Computed values

Q: What does PBEsol give for Mo1 N4 Nb2 Ti1 (P-3m1, no. 164) (-0.5% biaxial strain in the (0001) plane)?
A: The cell length a is 2.882 Å, the unit-cell edge length c is 11.22 Å, the volumetric mass density is 7.935 g cm⁻³, the average nearest-neighbor distance is 2.170 Å, the shortest center-to-vertex distance in the Nb coordination polyhedron is 2.187 Å and the longest Nb–neighbour distance in the first coordination sphere is 2.188 Å.

Task: estimate the PBEsol result for Ba2 O6 Sn1 Ti1 (Amm2, no. 38) (+2.4% uniaxial strain along [100]).
Answer: cell length a 8.236 Å, b 5.731 Å, unit-cell edge length c 5.749 Å, volumetric mass density 6.576 g cm⁻³, average nearest-neighbor distance 2.128 Å and shortest center-to-vertex distance in the Sn coordination polyhedron 2.027 Å

Task: estimate the PBEsol result for Ga3AlO6 (Cm) (+1.2% uniaxial strain along [100]).
Answer: cell length a 12.29 Å, b 2.997 Å, unit-cell edge length c 5.751 Å, volumetric mass density 5.364 g cm⁻³, average nearest-neighbor distance 1.860 Å and shortest center-to-vertex distance in the Ga coordination polyhedron 1.834 Å

Task: estimate the PBE result for Mn1 Pr1 Sn4 (P2/m, no. 10).
Answer: cell length a 4.501 Å, b 4.554 Å, unit-cell edge length c 15.27 Å and conventional unit-cell parameter β 98.40 degrees

Experiment gives OsB2 (Pmmn) a = 4.684, b = 2.871, c = 4.075 Å (on the paper's own axes). Experiment gives OsB2 (orthorhombic, Pmmn) at ambient pressure a density of 12.83 g/cm³ (theoretical density).
Q: What does r²SCAN give for orthorhombic osmium diboride (Pmmn, no. 59) (at 4 GPa)?
A: The cell length a is 2.867 Å, the b is 4.674 Å, the unit-cell edge length c is 4.068 Å, the volumetric mass density is 12.91 g cm⁻³, the average nearest-neighbor distance is 1.931 Å and the shortest center-to-vertex distance in the B coordination polyhedron is 1.815 Å.

Task: estimate the PBE result for Ge1 Si1 W1 (I4mm, no. 107) (-1% biaxial strain in the (001) plane).
Answer: cell length a 3.254 Å, unit-cell edge length c 8.120 Å, volumetric mass density 10.99 g cm⁻³, average nearest-neighbor distance 2.642 Å, shortest center-to-vertex distance in the Ge coordination polyhedron 2.659 Å and longest Ge–neighbour distance in the first coordination sphere 2.694 Å

Task: estimate the PBE result for RuIrNiAl (R3m).
Answer: cell length a 4.266 Å, unit-cell edge length c 20.70 Å, volumetric mass density 11.57 g cm⁻³ and average nearest-neighbor distance 2.464 Å

Q: What does PBEsol give for WVSn2S8 (C2/m) (+0.75% uniaxial strain along [010])?
A: The cell length a is 12.26 Å, the b is 7.646 Å, the unit-cell edge length c is 6.519 Å, the volumetric mass density is 4.631 g cm⁻³, the average nearest-neighbor distance is 2.395 Å and the shortest center-to-vertex distance in the Sn coordination polyhedron is 2.601 Å.

Q: What does PBE+D3(BJ) give for Au1 Cl4 Ga1 (C2/m, no. 12) (at 2 GPa) (remark: doubtful)?
A: The cell length a is 11.80 Å, the b is 3.553 Å, the unit-cell edge length c is 6.903 Å, the average nearest-neighbor distance is 2.274 Å, the shortest center-to-vertex distance in the Cl coordination polyhedron is 2.198 Å and the longest Cl–neighbour distance in the first coordination sphere is 2.540 Å.

Task: estimate the PBEsol result for ordered Mg0.5Cd0.25Zn0.25O (P4mm, no. 99).
Answer: cell length a 3.105 Å, unit-cell edge length c 8.790 Å, volumetric mass density 5.691 g cm⁻³ and average nearest-neighbor distance 2.095 Å

Q: What does r²SCAN give for Mg3ZnCd2S3Se3 (Cm) (-1.5% uniaxial strain along [010])?
A: The cell length a is 7.178 Å, the b is 12.18 Å, the unit-cell edge length c is 7.158 Å, the volumetric mass density is 3.932 g cm⁻³, the average nearest-neighbor distance is 2.455 Å and the shortest center-to-vertex distance in the S coordination polyhedron is 2.358 Å.

Q: What does PBEsol give for GaAlB2N4 (Amm2) (-1% uniaxial strain along [100])?
A: The cell length a is 2.777 Å, the b is 5.603 Å, the unit-cell edge length c is 8.382 Å, the volumetric mass density is 4.440 g cm⁻³, the average nearest-neighbor distance is 1.689 Å and the shortest center-to-vertex distance in the Ga coordination polyhedron is 1.884 Å.

Q: What does PBEsol give for Ge1 O6 Si2 (C222, no. 21) (-0.75% uniaxial strain along [001])?
A: The cell length a is 5.157 Å, the b is 9.079 Å, the unit-cell edge length c is 5.624 Å, the volumetric mass density is 2.835 g cm⁻³, the average nearest-neighbor distance is 1.630 Å and the shortest center-to-vertex distance in the Si coordination polyhedron is 1.614 Å.

Task: estimate the PBEsol result for Al1 B1 N2 (P3m1, no. 156).
Answer: cell length a 2.851 Å, unit-cell edge length c 4.669 Å, volumetric mass density 3.324 g cm⁻³, average nearest-neighbor distance 1.641 Å, shortest center-to-vertex distance in the B coordination polyhedron 1.518 Å and longest B–neighbour distance in the first coordination sphere 1.518 Å

Q: What does rev-vdW-DF2 give for ScGe2SbTe5 (P3m1) (-1% biaxial strain in the (0001) plane)?
A: The cell length a is 4.174 Å, the unit-cell edge length c is 17.18 Å, the volumetric mass density is 6.086 g cm⁻³, the average nearest-neighbor distance is 2.919 Å, the shortest center-to-vertex distance in the Ge coordination polyhedron is 2.891 Å and the longest Ge–neighbour distance in the first coordination sphere is 3.087 Å.

Task: estimate the PBE+D3(BJ) result for Mg1 O2 Sn1 (Imma, no. 74).
Answer: cell length a 5.531 Å, b 5.578 Å, unit-cell edge length c 8.482 Å, volumetric mass density 4.442 g cm⁻³ and average nearest-neighbor distance 2.057 Å